Simulation summary

- ZrMnGe2 (P4/nmm), (101) surface, film thickness 10.4 Å: r2SCAN+rVV10 density of states within about 0.2 eV of the Fermi energy 0.499 states/eV per atom, DOS spin polarization near E_F 15.39 %, highest spin magnetic moment among all atomic sites 3.971 Bohr magnetons
- H6Cd2SeSBr6 (P1): rev-vdW-DF2 electron effective mass m* 0.28 m0
- ordered GeS1.5Se0.5 (Cm), phosphorus substitutional on sulfur (site 2 of 3), P doping level: 5.56%: HSE06+D3(BJ) theoretical max. energy gap near E_F 1.845 eV, theoretical energy of the lowest unoccupied state relative to the highest occupied state 1.845 eV, net spin magnetic moment per cell 1 Bohr magnetons, highest spin magnetic moment among all atomic sites 0.373 Bohr magnetons
- NaCdP (F-43m): DFT-LDA theoretical band gap 0.22 eV
- Y4Cd2MgZnAs4O4 (I-42m): SevenNet-0 (machine-learned potential) atomic volume 18.9 Å3/atom
- rhombohedral neodymium oxyfluoride: DFT (PBEsol) lattice parameter a 3.912 Å, c lattice constant 19.50 Å, theoretical density 6.913 g/cm³, ⟨d_NN⟩ 2.372 Å, shortest interatomic contact 2.313 Å; vs lab value: a = 3.955, c = 19.711 Å (powder X-ray diffraction); NdOF (phase not stated): density = 6.69 g/cm³
- TiTa2C2 (C2/c): r2SCAN meta-GGA lattice parameter a 5.368 Å, cell length b 9.317 Å, c lattice constant 5.384 Å, theoretical density 11.37 g/cm³, ⟨d_NN⟩ 2.123 Å, β (conventional cell) 109.7 deg
- Ba3CaRu2O9 (P63/mmc), Bi substituting for Ru, 1 in 4: r2SCAN meta-GGA (remark: not the ground state) lattice parameter a 5.971 Å, c lattice constant 14.68 Å, mean distance between the dopant and its 6 nearest neighbours 2.106 Å, lattice volume change on a per-atom basis 4.546 %
- SrAg2Zn (R3m), neutral silver interstitial, 32-atom cell, μ_i = μ_i(pure element): r2SCAN meta-GGA ΔE_f 0.16 eV
- Zr3TiTa2Ge4 (Amm2): r2SCAN meta-GGA theoretical density 9.074 g/cm³, ⟨d_NN⟩ 2.631 Å, lattice parameter a 3.716 Å, cell length b 9.847 Å, c lattice constant 9.743 Å, Ti–neighbour distance averaged over the 6 closest atoms 2.716 Å
- GeBiTe3 (P-31m), 2D slab, 2L: r2SCAN+D3(BJ)-ATM hole effective mass (harmonic mean over directions) 0.583 m0
- Sc5Ga2Sn (Fmmm), neutral tin vacancy defect, simulation box of 32 atoms: DFT (PBEsol) density of states within about 0.4 eV of the Fermi energy 1.183 states/eV per atom